First-principles data

Compound	Space group	experiment	Theory	Volume per atom [Å^3/atom]
Cr1 Fe3 O16 V4	P2/m, monoclinic	-	r2SCAN+U	11.8
TlSeS	C2	-	r2SCAN+rVV10	26.8
molybdenum trioxide (MoO3)	Pbcn, orthorhombic	MoO3 (Pnma): volume 12.69 Å³/atom (diffraction)	DFT (PBEsol)	13.6
ordered Hg0.5Cd0.5O	C2/m, monoclinic	volume 15.04 Å³/atom (diffraction)	r2SCAN meta-GGA	16.0
Be1 S4 Zn3	I-42m, tetragonal	-	HSE06 hybrid DFT	18.4
Ni1 Si2 Y1	Cmcm, orthorhombic	-	r2SCAN meta-GGA	16.1
Mo7 Nb9	Pm-3m, cubic	-	r2SCAN meta-GGA	16.8
Be2 Cu1 Ga1 S4	I-42m, tetragonal	-	r2SCAN meta-GGA	16.4
Mg1 Sb1	P4/nmm, tetragonal	-	r2SCAN meta-GGA	25.6
bismuth oxytelluride (Bi2O2Te)	I4/mmm, tetragonal	-	r2SCAN+rVV10	20.0
Ag1 Mg3 Se4	I-42m, tetragonal	-	r2SCAN+rVV10	26.1
Au5 Pt4	I4/mmm, tetragonal	-	vdW-DF-cx	16.2
Ba1 Cu2 Sb2	P4/nmm, tetragonal	-	r2SCAN meta-GGA	23.6
Os5 P2 Y2	P4/mmm, tetragonal	-	r2SCAN meta-GGA	16.2
Ba3SnN	P63/mmc	-	HSE06 hybrid DFT	34.8
Li2CdTiO4	I-42m	-	HSE06 hybrid DFT	12.0
Pd1 Y1	Cmcm, orthorhombic	-	r2SCAN meta-GGA	22.3
In3 Se4	P-43m, cubic	-	r2SCAN+rVV10	30.4
ordered ZnTe0.5Se0.5	P-4m2, tetragonal	-	HSEsol	25.1
As4 Ga2 Sr3	C2/c, monoclinic	-	r2SCAN meta-GGA	27.1
Ag2HgSnSe2S2	C2	-	r2SCANh	26.2
ordered In0.125Al0.875N	Cm, monoclinic	-	r2SCAN meta-GGA	11.0
calcium gallate (CaGa2O4)	P21, monoclinic	CaGa2O4 (P21/c): volume 13.29 Å³/atom (diffraction)	r2SCAN+rVV10	13.2
Ta3C2	Immm	-	r2SCAN meta-GGA	12.8
Ga1 N5 Sr6	P63/mcm, hexagonal	volume 20.85 Å³/atom (173 K, diffraction)	r2SCAN meta-GGA	20.9
Ni4 P2 Yb1	P42/mnm, tetragonal	volume 12.75 Å³/atom (diffraction)	r2SCAN meta-GGA	12.5
gamma-Bi2MoO6	-	volume 13.59 Å³/atom (diffraction)	r2SCAN+rVV10	13.5
Rh1 Sc3 Zn2	P-3m1, trigonal	-	r2SCAN meta-GGA	17.8
Ba1 Na1 Sn2	Amm2, orthorhombic	-	r2SCAN+rVV10	35.8
Mn1 Ni2	I41/amd, tetragonal	-	r2SCAN meta-GGA	11.5
DyGa3	R-3m	DyGa3 (Pm-3m): volume 19.48 Å³/atom (diffraction)	r2SCAN meta-GGA	18.9
Na3 Tl4	R-3m, rhombohedral	-	r2SCAN meta-GGA	28.6